When RuZrC (space group P-62m, no. 189) is calculated with DFT (PBE), the volume is 13 Å³ per atom.

When Au4CuAl5 (space group P-6m2) is calculated with MACE-MPA-0 (machine-learned potential) (remark: doubtful: it relaxed to a cell whose proportions differ from the given one's by over 8%), the volume is 17 Å³ per atom.

We ran DFT (PBE) on Ti3W3Al2C4 (space group P-3m1) (-0.75% biaxial strain in the (10-10) plane) and found that its volume is 12 Å³ per atom.

We ran DFT (r2SCAN) on molybdenum (space group Im-3m, no. 229) and found that its volume is 16 Å³ per atom. As measured, Mo (Im-3m) has a volume of 15.57 Å³/atom (diffraction).

We ran DFT (PBE) on Cr4CN3 (space group Cmmm) (remark: doubtful) and found that its volume is 9 Å³ per atom.

We ran PBE+U on Ru4Sc7Eu4 (space group Fm-3m, no. 225) and found that its volume is 23 Å³ per atom.

We ran SevenNet-l3i5 (machine-learned potential) on AlScY2O6 (space group P-6m2, no. 187) (external pressure of 3 GPa) and found that its volume is 13 Å³ per atom.

We ran PW91 on TlLiGe (space group P6_3mc, no. 186) and found that its volume is 23 Å³ per atom.

We ran SevenNet-l3i5 (machine-learned potential) on YNbO4 (space group P-4m2) (at 6 GPa) and found that its volume is 11 Å³ per atom. In experiments on YNbO4 (C2/c) at ambient pressure, the volume is 12.22 Å³/atom (diffraction).

When MoNbW2Ge2Si6 (space group Pm, no. 6) ((001) biaxial strain, ε = -2%) is calculated with DFT (PBEsol), the volume is 14 Å³ per atom.

When SiO2 (space group Pna21) is calculated with DFT (PBEsol), the volume is 15 Å³ per atom. In the lab, SiO2 (P3121) shows a volume of 12.62 Å³/atom (diffraction).

When FeV (space group Pm-3m, no. 221) is calculated with revPBE, the volume is 12 Å³ per atom. When FeV (Pm-3m) is measured, the volume is 12.32 Å³/atom (diffraction).

We ran DFT (LDA) on LaAgNCl (space group R3m, no. 160) and found that its volume is 19 Å³ per atom.

When ZrHfCN (space group R3m, no. 160) ((0001) biaxial strain, ε = -0.75%) is calculated with DFT (PBEsol), the volume is 12 Å³ per atom.

When In5N2P2As (space group I-4m2, no. 119) ((001) biaxial strain, ε = -1%) is calculated with PET-OMAD-S (machine-learned potential), the volume is 21 Å³ per atom.

When AlCeGe (space group I4_1md, no. 109) (uniaxial strain ε = +3% along [100]) is calculated with SevenNet-l3i5 (machine-learned potential), the volume is 23 Å³ per atom.

We ran LAK on Y2AsPO8 (space group I-4m2, no. 119) and found that its volume is 13 Å³ per atom.

When SnGe9Si2 (space group P3m1, no. 156) is calculated with DFT (PBEsol), the volume is 23 Å³ per atom.

We ran DFT (LDA) on GaYBa2Te5 (space group Cmc2_1, no. 36) (uniaxial strain ε = -3.6% along [001]) and found that its volume is 33 Å³ per atom. When unstrained GaYBa2Te5 (Cmc21) is measured, the volume is 34.73 Å³/atom (153 K, diffraction).

We ran PET-OMAD-S+D3(BJ) (machine-learned potential) on Al4In3P3As4 (space group R3m, no. 160) and found that its volume is 23 Å³ per atom.

When Mo2S3Se (space group P-3m1, no. 164) ((0001) biaxial strain, ε = +1%) is calculated with DFT (LDA), the volume is 18 Å³ per atom.

We ran vdW-DF-C09 on Y3Sc3FeSb2 (space group Amm2) (+1% uniaxial strain along [010]) and found that its volume is 24 Å³ per atom.

When VSnS4 (space group P-3m1) is calculated with DFT (LDA), the volume is 19 Å³ per atom.

We ran rev-vdW-DF2 on Cr2SbTe2 (space group P6_3/mmc, no. 194) and found that its volume is 24 Å³ per atom.